Compound & Symmetry & System & Theory & Remark & Result & experimental value \\
\hline
Ag-Cu-Al compound AgCu$_{4}$Al$_{5}$ & C2/m, monoclinic & uniaxially strained by +1.2% along [010] & r2SCAN meta-GGA & - & calculated VBM–CBM gap 0.00 eV & - \\
Hf$_{3}$ZrO$_{8}$ (hafnium zirconium oxide) & P-42m, tetragonal & uniaxially strained by -1% along [001] & r2SCAN meta-GGA & doubtful: two programs disagree under PBEsol & minimum first-shell distance around Zr 2.081 Å; longest center-to-vertex distance in the Zr coordination polyhedron 2.081 Å & - \\
In$_{2}$Ga$_{4}$P$_{5}$As & Cm, monoclinic & - & PET-OMAD-S+D3(BJ) (machine-learned potential) & - & modulus of rigidity (Hill average) 36.49 GPa; E$_{VRH}$ 94.34 GPa; Poisson's ratio from the Hill-averaged bulk and shear moduli 0.293; empirically predicted hardness H$_{V}$ 5.511 GPa; longitudinal acoustic velocity (polycrystalline average) 5.128 km s⁻¹; transverse acoustic velocity v$_{T}$ in polycrystalline form 2.777 km s⁻¹ & - \\
SiC & P3m1 & at 3 GPa & PBE+D3 & - & electron band mass 0.36 mₑ & SiC (alpha, wurtzite, P63mc) at ambient pressure: electron mass = 0.6 m_e (300 K) \\
TaSi$_{3}$C$_{4}$ & Cm, monoclinic & under biaxial strain of +1% in the (100) plane & DFT (PBE) & - & average DOS within approximately ±0.2 eV of the Fermi level 0.202 states/eV per atom; ΔE vs. the undeformed cell 1.637 meV/atom; mean in-plane stress σ$_{∥}$ (positive = tensile) 3.317 GPa & - \\
PtNi$_{7}$Ge$_{7}$Si & Cm, monoclinic & - & r2SCAN meta-GGA & - & calculated VBM–CBM gap 0.00 eV & - \\
MoReS$_{2}$Se$_{2}$ & P-6m2, hexagonal & uniaxially strained by +0.75% along [11-20] & optB88-vdW & - & mean atomic volume 19.4 Å³ per atom & - \\
Tm3Ni6Si2 & Im-3m & - & DFT (PBE) & - & mean atomic volume 14.9 Å³ per atom & - \\
Pd2Ni7Sn3 & P3m1 & - & PET-OMat-S (machine-learned potential) & - & E$_{form}$ -0.18 eV atom⁻¹ & - \\
InAlPAs & R3m, rhombohedral & [1-100]–[0001] shear strain: +4.5% & DFT (PBE) & - & ΔE vs. the undeformed cell 4.607 meV/atom; tangential stress 1.304 GPa & - \\
fluorite-type cobalt disilicide & Fm-3m, cubic & uniaxially strained by +1% along [111] & GFN1-xTB (tight binding) & - & softest optical mode frequency at q = 0 (negative if unstable) 301.1 1/cm & - \\
NaCl-type mercuric sulfide & - & - & revPBE & - & θ$_{D}$ from the mean sound velocity 192.2 K & HgS (phase not stated): Debye temperature = 152 K (calorimetric, extrapolated to 0 K) \\
Pt-Cu-Al compound Pt$_{4}$CuAl$_{10}$ & I4/mmm, tetragonal & uniaxially strained by -1.2% along [110] & DFT (PBE) & - & avg. transverse strain ε$_{T}$ 0.440 % & - \\
LiBeAs (lithium beryllium arsenide) & P4/nmm, tetragonal & +2.25% (110) biaxial strain, out-of-plane dimension fixed & SevenNet-0 (machine-learned potential) & without LO-TO splitting & maximum zone-center phonon frequency (no LO-TO splitting) 468 1/cm & - \\
Cd$_{2}$AsCl & P3m1, trigonal & - & DFT (PBE) & - & lattice parameter a 4.495 Å; lattice parameter c 7.073 Å; ρ 4.498 g/cm^3; mean nearest-neighbour (NN) spacing 2.641 Å & - \\
gamma-cuprous iodide & - & - & MACE-MPA-0 (machine-learned potential) & - & mean atomic volume 28.2 Å³ per atom & volume = 27.74 Å³/atom (diffraction) \\
lithium metaarsenite (LiAsO$_{2}$) & P4mm, tetragonal & - & PBE+D3 & - & calculated VBM–CBM gap 1.19 eV & - \\
germanium oxide (GeO$_{2}$) & I4$_{1}$/amd, tetragonal & lattice parameters set to TiO$_{2}$ values & DFT (PBEsol) & - & softest optical mode frequency at q = 0 (negative if unstable) 170.3 1/cm; average high-frequency dielectric constant 4.434; direction-averaged n(0) 2.106 & unstrained GeO2 (P42/mnm): electronic permittivity = 4.1 (in the basal plane); unstrained GeO2 (amorphous): refractive index = 1.608 (at 589 nm, 293 K) \\
ZrVSiGe & Pmm2, orthorhombic & under biaxial strain of +1.2% in the (001) plane & vdW-DF-cx & - & mean atomic volume 16.4 Å³ per atom & - \\
TaWGe$_{2}$Si$_{2}$ & C2, monoclinic & - & r2SCAN meta-GGA & - & calculated VBM–CBM gap 0.00 eV & - \\
Pt$_{2}$SSe$_{3}$ & - & sheet, under an in-plane biaxial strain of -1% & DFT (PBEsol) & - & mean nearest-neighbour (NN) spacing 2.434 Å; separation of the outermost nuclei along the surface normal 2.713 Å; minimum first-shell distance around S 2.379 Å; longest center-to-vertex distance in the S coordination polyhedron 2.393 Å & - \\
MgCdS$_{2}$ (magnesium cadmium sulfide) & P3m1, trigonal & uniaxially strained by +1.5% along [11-20] & DFT (PBE) & - & mean atomic volume 24.6 Å³ per atom & - \\
K$_{2}$CoSi$_{2}$O$_{6}$ & C222$_{1}$, orthorhombic & - & PBE+U & - & mean atomic volume 15.0 Å³ per atom & - \\
GeSi$_{2}$N$_{4}$ & Imma, orthorhombic & -2.4% (001) biaxial strain, out-of-plane dimension fixed & GFN1-xTB (tight binding) & - & ΔE vs. the undeformed cell 18.87 meV/atom; mean in-plane stress σ$_{∥}$ (positive = tensile) -14.16 GPa & - \\